| Compound | Symmetry | Theory | Result | measured |
|---|---|---|---|---|
| Pb3ZnSeTe3 | R3m | AM05 | calculated direct band gap 1.028 eV | - |
| wurtzite lithium chloride | - | DFT-PBE | volume per atom 21 Å³/atom | LiCl (Fm-3m): volume = 17.00 Å³/atom (diffraction) |
| chalcopyrite CdSnSb2 | - | PET-OMAD-S (machine-learned potential) | incompressibility 45 GPa | - |
| Pb3CGe2 | I-4m2 | PET-OMAD-S (machine-learned potential) | modulus of rigidity (Hill average) 18.36 GPa; VRH Young's modulus 48.87 GPa; elastic stiffness coefficient c11 73.82 GPa; elastic stiffness coefficient c12 30.32 GPa; elastic stiffness coefficient c13 40.15 GPa; elastic stiffness coefficient c33 65.12 GPa | - |